{"compound": "Al₂Nb₃N", "space_group": "P4₁32", "method": "r²SCAN", "mean linear CTE at 300 K [ppm/°C]": 6.7, "mean coefficient of linear thermal expansion from 300 to 1000 K [ppm/°C]": 7.6, "fully quasi-harmonic thermal expansion coefficient at 300 K [ppm/°C]": 6.9, "electronic contribution to the CTE [ppm/°C]": 0.1, "thermodynamic Gruneisen parameter (300 K)": 1.67, "isochoric temperature derivative of pressure at 300 K [MPa/K]": 4.1}
{"compound": "Ta₃N₅", "space_group": "Cmcm", "method": "r²SCAN", "mean linear CTE at 300 K [ppm/°C]": 4.1, "mean coefficient of linear thermal expansion from 300 to 1000 K [ppm/°C]": 5.1, "fully quasi-harmonic thermal expansion coefficient at 300 K [ppm/°C]": 4.2, "thermodynamic Gruneisen parameter (300 K)": 1.33, "isochoric temperature derivative of pressure at 300 K [MPa/K]": 3.1, "zero-point lattice expansion ΔV/V [% of volume]": 0.49}
{"compound": "In₂CuAsTe₂", "space_group": "I-4m2", "method": "r2SCAN+rVV10", "mean linear CTE at 300 K [ppm/°C]": 7.2, "mean coefficient of linear thermal expansion from 300 to 1000 K [ppm/°C]": 7.5, "fully quasi-harmonic thermal expansion coefficient at 300 K [ppm/°C]": 7.5, "thermodynamic Gruneisen parameter (300 K)": 0.85, "isochoric temperature derivative of pressure at 300 K [MPa/K]": 1.2, "zero-point lattice expansion ΔV/V [% of volume]": 0.33}
{"compound": "TaLiO₂", "space_group": "P6₃/mmc", "method": "r²SCAN", "mean linear CTE at 300 K [ppm/°C]": 11.1, "fully quasi-harmonic thermal expansion coefficient at 300 K [ppm/°C]": 11.8, "thermodynamic Gruneisen parameter (300 K)": 1.61, "isochoric temperature derivative of pressure at 300 K [MPa/K]": 5.3, "zero-point lattice expansion ΔV/V [% of volume]": 1.03, "volume V at T = 300 K [Å³/atom]": 9.63}
{"compound": "ordered GeTe₀.₂₅Se₀.₇₅", "space_group": "R3m", "method": "r2SCAN+rVV10", "mean linear CTE at 300 K [ppm/°C]": 11.5, "mean coefficient of linear thermal expansion from 300 to 1000 K [ppm/°C]": 11.6, "fully quasi-harmonic thermal expansion coefficient at 300 K [ppm/°C]": 12.2, "thermodynamic Gruneisen parameter (300 K)": 0.66, "isochoric temperature derivative of pressure at 300 K [MPa/K]": 1.1, "zero-point lattice expansion ΔV/V [% of volume]": 0.16}
{"compound": "Hf₂MgO₅", "space_group": "Cmcm", "method": "r²SCAN", "mean linear CTE at 300 K [ppm/°C]": 5.4, "mean coefficient of linear thermal expansion from 300 to 1000 K [ppm/°C]": 6.7, "fully quasi-harmonic thermal expansion coefficient at 300 K [ppm/°C]": 5.6, "thermodynamic Gruneisen parameter (300 K)": 1.07, "isochoric temperature derivative of pressure at 300 K [MPa/K]": 2.5, "zero-point lattice expansion ΔV/V [% of volume]": 0.64}
{"compound": "CoSb₃ skutterudite", "method": "r²SCAN", "mean linear CTE at 300 K [ppm/°C]": 8.5, "mean coefficient of linear thermal expansion from 300 to 1000 K [ppm/°C]": 8.9, "fully quasi-harmonic thermal expansion coefficient at 300 K [ppm/°C]": 8.9, "thermodynamic Gruneisen parameter (300 K)": 1.38, "isochoric temperature derivative of pressure at 300 K [MPa/K]": 2.3, "zero-point lattice expansion ΔV/V [% of volume]": 0.35, "experimental value": "linear thermal expansion coefficient = 9.9 10⁻⁶/K (skutterudite, 300 to 800 K, synchrotron powder XRD), Grüneisen parameter = 1.3 (powder, 300 K, 3αBVm/CV from X-ray expansion)"}
{"compound": "ordered Ge₀.₂₅Si₀.₇₅", "space_group": "P-4m2", "method": "r²SCAN", "mean linear CTE at 300 K [ppm/°C]": 3.7, "mean coefficient of linear thermal expansion from 300 to 1000 K [ppm/°C]": 4.6, "fully quasi-harmonic thermal expansion coefficient at 300 K [ppm/°C]": 3.7, "thermodynamic Gruneisen parameter (300 K)": 0.60, "isochoric temperature derivative of pressure at 300 K [MPa/K]": 0.98, "zero-point lattice expansion ΔV/V [% of volume]": 0.46}
{"compound": "orthorhombic HfSrO₃", "space_group": "Pnma", "method": "r²SCAN", "mean linear CTE at 300 K [ppm/°C]": 7.9, "mean coefficient of linear thermal expansion from 300 to 1000 K [ppm/°C]": 8.9, "fully quasi-harmonic thermal expansion coefficient at 300 K [ppm/°C]": 8.2, "thermodynamic Gruneisen parameter (300 K)": 1.55, "isochoric temperature derivative of pressure at 300 K [MPa/K]": 3.9, "zero-point lattice expansion ΔV/V [% of volume]": 0.57, "experimental value": "linear thermal expansion coefficient = 11.3 10⁻⁶/K (orthorhombic perovskite, ceramic, 300 to 1100 K, average linear, high-temperature X-ray diffraction)"}
{"compound": "L12 CuNi₃", "method": "r²SCAN", "mean linear CTE at 300 K [ppm/°C]": 12.1, "mean coefficient of linear thermal expansion from 300 to 1000 K [ppm/°C]": 13.1, "fully quasi-harmonic thermal expansion coefficient at 300 K [ppm/°C]": 12.9, "electronic contribution to the CTE [ppm/°C]": 0.2, "thermodynamic Gruneisen parameter (300 K)": 1.99, "isochoric temperature derivative of pressure at 300 K [MPa/K]": 7.3}
{"compound": "δ-SrSiO₃", "method": "r²SCAN", "mean linear CTE at 300 K [ppm/°C]": 8.3, "mean coefficient of linear thermal expansion from 300 to 1000 K [ppm/°C]": 9.4, "fully quasi-harmonic thermal expansion coefficient at 300 K [ppm/°C]": 8.5, "thermodynamic Gruneisen parameter (300 K)": 0.85, "isochoric temperature derivative of pressure at 300 K [MPa/K]": 1.7, "zero-point lattice expansion ΔV/V [% of volume]": 0.67}
{"compound": "ordered Mg₀.₇₅Zn₀.₂₅Se", "space_group": "P-43m", "method": "r2SCAN+rVV10", "mean linear CTE at 300 K [ppm/°C]": 6.0, "mean coefficient of linear thermal expansion from 300 to 1000 K [ppm/°C]": 6.7, "fully quasi-harmonic thermal expansion coefficient at 300 K [ppm/°C]": 6.1, "thermodynamic Gruneisen parameter (300 K)": 0.63, "isochoric temperature derivative of pressure at 300 K [MPa/K]": 0.96, "zero-point lattice expansion ΔV/V [% of volume]": 0.47}
{"compound": "Ba4Sn3O10", "space_group": "I4/mmm", "method": "r²SCAN", "mean linear CTE at 300 K [ppm/°C]": 9.4, "mean coefficient of linear thermal expansion from 300 to 1000 K [ppm/°C]": 10.6, "fully quasi-harmonic thermal expansion coefficient at 300 K [ppm/°C]": 9.9, "thermodynamic Gruneisen parameter (300 K)": 1.59, "isochoric temperature derivative of pressure at 300 K [MPa/K]": 3.7, "zero-point lattice expansion ΔV/V [% of volume]": 0.66}
{"compound": "CeCo4B4-type Rh₄YB₄", "method": "r²SCAN", "mean linear CTE at 300 K [ppm/°C]": 8.0, "mean coefficient of linear thermal expansion from 300 to 1000 K [ppm/°C]": 9.2, "fully quasi-harmonic thermal expansion coefficient at 300 K [ppm/°C]": 8.3, "thermodynamic Gruneisen parameter (300 K)": 1.90, "isochoric temperature derivative of pressure at 300 K [MPa/K]": 5.7, "zero-point lattice expansion ΔV/V [% of volume]": 0.63}
{"compound": "Heusler InAg₂Sm", "method": "r²SCAN", "mean linear CTE at 300 K [ppm/°C]": 17.6, "mean coefficient of linear thermal expansion from 300 to 1000 K [ppm/°C]": 17.9, "fully quasi-harmonic thermal expansion coefficient at 300 K [ppm/°C]": 20.0, "electronic contribution to the CTE [ppm/°C]": 0.1, "thermodynamic Gruneisen parameter (300 K)": 2.25, "isochoric temperature derivative of pressure at 300 K [MPa/K]": 4.3}
{"compound": "rhombohedral WS₂", "method": "r2SCAN+rVV10", "mean linear CTE at 300 K [ppm/°C]": 6.9, "mean coefficient of linear thermal expansion from 300 to 1000 K [ppm/°C]": 7.6, "fully quasi-harmonic thermal expansion coefficient at 300 K [ppm/°C]": 7.3, "thermodynamic Gruneisen parameter (300 K)": 0.41, "isochoric temperature derivative of pressure at 300 K [MPa/K]": 0.78, "zero-point lattice expansion ΔV/V [% of volume]": 0.37}
{"compound": "AgCu2PS4", "space_group": "Pmn21", "method": "r²SCAN", "mean linear CTE at 300 K [ppm/°C]": 12.8, "fully quasi-harmonic thermal expansion coefficient at 300 K [ppm/°C]": 13.7, "thermodynamic Gruneisen parameter (300 K)": 1.44, "isochoric temperature derivative of pressure at 300 K [MPa/K]": 2.9, "zero-point lattice expansion ΔV/V [% of volume]": 0.68, "volume V at T = 300 K [Å³/atom]": 18.73}
{"compound": "ordered TiGe₁.₅Si₀.₅", "space_group": "Pmma", "method": "r²SCAN", "mean linear CTE at 300 K [ppm/°C]": 10.8, "mean coefficient of linear thermal expansion from 300 to 1000 K [ppm/°C]": 11.6, "fully quasi-harmonic thermal expansion coefficient at 300 K [ppm/°C]": 11.3, "electronic contribution to the CTE [ppm/°C]": 0.1, "thermodynamic Gruneisen parameter (300 K)": 1.52, "isochoric temperature derivative of pressure at 300 K [MPa/K]": 3.7}
{"compound": "L12 Pt₃Ni", "space_group": "Pm-3m", "method": "r²SCAN", "mean linear CTE at 300 K [ppm/°C]": 11.5, "mean coefficient of linear thermal expansion from 300 to 1000 K [ppm/°C]": 12.0, "fully quasi-harmonic thermal expansion coefficient at 300 K [ppm/°C]": 13.0, "electronic contribution to the CTE [ppm/°C]": 0.2, "thermodynamic Gruneisen parameter (300 K)": 2.97, "isochoric temperature derivative of pressure at 300 K [MPa/K]": 8.6}
{"compound": "orthorhombic CuSrO₂", "method": "r²SCAN", "mean linear CTE at 300 K [ppm/°C]": 11.4, "fully quasi-harmonic thermal expansion coefficient at 300 K [ppm/°C]": 12.0, "thermodynamic Gruneisen parameter (300 K)": 1.25, "isochoric temperature derivative of pressure at 300 K [MPa/K]": 3.1, "zero-point lattice expansion ΔV/V [% of volume]": 0.74, "volume V at T = 300 K [Å³/atom]": 14.44}
{"compound": "Ti3TaN4", "space_group": "Pm-3m", "method": "r²SCAN", "mean linear CTE at 300 K [ppm/°C]": 7.5, "mean coefficient of linear thermal expansion from 300 to 1000 K [ppm/°C]": 8.9, "fully quasi-harmonic thermal expansion coefficient at 300 K [ppm/°C]": 7.8, "electronic contribution to the CTE [ppm/°C]": 0.1, "thermodynamic Gruneisen parameter (300 K)": 2.09, "isochoric temperature derivative of pressure at 300 K [MPa/K]": 6.8}
{"compound": "chalcopyrite GaCuSe₂", "method": "r²SCAN", "mean linear CTE at 300 K [ppm/°C]": 9.8, "mean coefficient of linear thermal expansion from 300 to 1000 K [ppm/°C]": 10.3, "fully quasi-harmonic thermal expansion coefficient at 300 K [ppm/°C]": 10.3, "thermodynamic Gruneisen parameter (300 K)": 1.12, "isochoric temperature derivative of pressure at 300 K [MPa/K]": 2.0, "zero-point lattice expansion ΔV/V [% of volume]": 0.45, "experimental value": "linear thermal expansion coefficient = 5.2 10⁻⁶/K (along c, 295 K)"}
{"compound": "CoSO₄", "space_group": "Pnma", "method": "r2SCAN+U", "mean linear CTE at 300 K [ppm/°C]": 12.4, "fully quasi-harmonic thermal expansion coefficient at 300 K [ppm/°C]": 13.5, "thermodynamic Gruneisen parameter (300 K)": 1.24, "isochoric temperature derivative of pressure at 300 K [MPa/K]": 2.9, "zero-point lattice expansion ΔV/V [% of volume]": 0.88, "volume V at T = 300 K [Å³/atom]": 11.61, "experimental value": "volume = 11.45 Å³/atom (diffraction)"}
{"compound": "zinc-blende Ge₀.₅Si₀.₅", "space_group": "F-43m", "method": "r²SCAN", "mean linear CTE at 300 K [ppm/°C]": 4.5, "mean coefficient of linear thermal expansion from 300 to 1000 K [ppm/°C]": 5.4, "fully quasi-harmonic thermal expansion coefficient at 300 K [ppm/°C]": 4.6, "thermodynamic Gruneisen parameter (300 K)": 0.68, "isochoric temperature derivative of pressure at 300 K [MPa/K]": 1.1, "zero-point lattice expansion ΔV/V [% of volume]": 0.45}
{"compound": "Zr5NiSb3", "space_group": "P63/mcm", "method": "r²SCAN", "mean linear CTE at 300 K [ppm/°C]": 9.9, "mean coefficient of linear thermal expansion from 300 to 1000 K [ppm/°C]": 10.4, "fully quasi-harmonic thermal expansion coefficient at 300 K [ppm/°C]": 10.5, "electronic contribution to the CTE [ppm/°C]": 0.1, "thermodynamic Gruneisen parameter (300 K)": 1.86, "isochoric temperature derivative of pressure at 300 K [MPa/K]": 3.6}
{"compound": "ordered MgTe₀.₅Se₀.₅", "space_group": "I-42d", "method": "r2SCAN+rVV10", "mean linear CTE at 300 K [ppm/°C]": 5.5, "mean coefficient of linear thermal expansion from 300 to 1000 K [ppm/°C]": 6.3, "fully quasi-harmonic thermal expansion coefficient at 300 K [ppm/°C]": 5.7, "thermodynamic Gruneisen parameter (300 K)": 0.56, "isochoric temperature derivative of pressure at 300 K [MPa/K]": 0.73, "zero-point lattice expansion ΔV/V [% of volume]": 0.47}
{"compound": "anticotunnite Mg₂Si", "method": "r²SCAN", "mean linear CTE at 300 K [ppm/°C]": 18.5, "fully quasi-harmonic thermal expansion coefficient at 300 K [ppm/°C]": 20.0, "thermodynamic Gruneisen parameter (300 K)": 1.66, "isochoric temperature derivative of pressure at 300 K [MPa/K]": 3.2, "zero-point lattice expansion ΔV/V [% of volume]": 0.85, "volume V at T = 300 K [Å³/atom]": 19.93, "experimental value": "Mg2Si (CaF2 type, Fm-3m): linear thermal expansion coefficient = 14.8 10⁻⁶/K; Mg2Si (Fm-3m): Grüneisen parameter = 1.17 (polycrystal, 295 K, macroscopic value from thermal expansion and calorimetry), volume = 21.22 Å³/atom (diffraction)"}
{"compound": "Mo₃B₂", "space_group": "P4/mbm", "method": "r²SCAN", "mean linear CTE at 300 K [ppm/°C]": 6.0, "mean coefficient of linear thermal expansion from 300 to 1000 K [ppm/°C]": 7.1, "fully quasi-harmonic thermal expansion coefficient at 300 K [ppm/°C]": 6.2, "electronic contribution to the CTE [ppm/°C]": 0.1, "thermodynamic Gruneisen parameter (300 K)": 1.89, "isochoric temperature derivative of pressure at 300 K [MPa/K]": 5.6}
{"compound": "rhombohedral YOF", "space_group": "R-3m", "method": "r²SCAN", "mean linear CTE at 300 K [ppm/°C]": 11.7, "mean coefficient of linear thermal expansion from 300 to 1000 K [ppm/°C]": 13.0, "fully quasi-harmonic thermal expansion coefficient at 300 K [ppm/°C]": 12.6, "thermodynamic Gruneisen parameter (300 K)": 1.91, "isochoric temperature derivative of pressure at 300 K [MPa/K]": 5.0, "zero-point lattice expansion ΔV/V [% of volume]": 0.78}
{"compound": "arsenopyrite-type RuSbS", "method": "r²SCAN", "mean linear CTE at 300 K [ppm/°C]": 6.8, "mean coefficient of linear thermal expansion from 300 to 1000 K [ppm/°C]": 7.4, "fully quasi-harmonic thermal expansion coefficient at 300 K [ppm/°C]": 7.1, "thermodynamic Gruneisen parameter (300 K)": 1.44, "isochoric temperature derivative of pressure at 300 K [MPa/K]": 2.9, "zero-point lattice expansion ΔV/V [% of volume]": 0.40}
{"compound": "L12 Ni₃Ge", "space_group": "Pm-3m", "method": "r²SCAN", "mean linear CTE at 300 K [ppm/°C]": 12.3, "mean coefficient of linear thermal expansion from 300 to 1000 K [ppm/°C]": 13.0, "fully quasi-harmonic thermal expansion coefficient at 300 K [ppm/°C]": 13.2, "electronic contribution to the CTE [ppm/°C]": 0.1, "thermodynamic Gruneisen parameter (300 K)": 2.19, "isochoric temperature derivative of pressure at 300 K [MPa/K]": 7.7}
{"compound": "4H-Ag", "space_group": "P63/mmc", "method": "r²SCAN", "mean linear CTE at 300 K [ppm/°C]": 20.0, "fully quasi-harmonic thermal expansion coefficient at 300 K [ppm/°C]": 24.0, "thermodynamic Gruneisen parameter (300 K)": 2.61, "isochoric temperature derivative of pressure at 300 K [MPa/K]": 6.1, "zero-point lattice expansion ΔV/V [% of volume]": 0.48, "volume V at T = 300 K [Å³/atom]": 17.64, "experimental value": "volume = 18.04 Å³/atom (diffraction); Ag (fcc, Fm-3m): linear thermal expansion coefficient = 18.9 10⁻⁶/K, Grüneisen parameter = 2.4 (298 K, from expansion, compressibility and heat capacity)"}